DFT results

## TeBr2 (tellurium(II) bromide) [#136], at a pressure of 2 GPa
rev-vdW-DF2 results
remark: doubtful: the gap is so narrow that the bands may be inverted
reciprocal of the direction-averaged inverse hole effective mass: 0.282 m_0

## TiVO4, free-standing 2D crystal, uniaxially strained in-plane by +1.5%, normal to a shortest lattice vector, remaining dimensions unchanged
DFT-PBE results
net magnetization: 0.17 Bohr magnetons per atom

## W3TiS5Se3 [#156]
optB88-vdW results
DOS near EF (about ±0.4 eV): 0.188 states/eV per atom

## CoCuIn2 [#123]
SevenNet-l3i5 (machine-learned potential) results
remark: not the ground state; doubtful: it relaxed to a cell whose proportions differ from the given one's by over 8%
bulk modulus B: 107 GPa

## TaB (tantalum monoboride) [#225]
DFT-PBE results
atomic volume: 12.2 Å3/atom
experimental value: TaB (Cmcm): volume 11.21 Å³/atom (diffraction)

## CrVO4-type iron(III) vanadate
DFT-r2SCAN results
remark: not the ground state
atomic volume: 11.9 Å3/atom
experimental value: volume 11.86 Å³/atom (diffraction)

## KFe2As2 [#139], uniaxial ε_[110] = -4.5%, ε⊥ = 0
DFT-PBE results
average nearest-neighbour interatomic distance: 2.527 Å
d_min(K–first shell): 3.278 Å
distance from potassium to the furthest atom in its first coordination sphere: 4.008 Å

## normal spinel magnesium orthostannate [#227]
DFT-HSE06 results
calculated Eg^dir: 3.534 eV

## PdAg3Au2Sn2 [Pm]
DFT-PBE results
a-axis lattice constant: 5.173 Å
b lattice parameter: 4.801 Å
c lattice constant: 6.071 Å
D_calc: 11.69 g/cm^3
average nearest-neighbour interatomic distance: 2.926 Å
lattice angle β of the conventional cell: 90.14 °

## NaS [Pm-3m], at 6 GPa
DFT-PBE results
atomic volume: 17.3 Å3/atom
experimental value: NaS (R-3m) at ambient pressure: volume 26.23 Å³/atom (diffraction)

## Al2NP [#160], +2% biaxial strain in (11-20), no Poisson relaxation
DFT-PBEsol results
E_strain: 10.00 meV/atom
average of the two in-plane principal stresses (tension taken as positive): 5.204 GPa

## Ta6NiZn [#200]
DFT-PBEsol results
atomic volume: 16.4 Å3/atom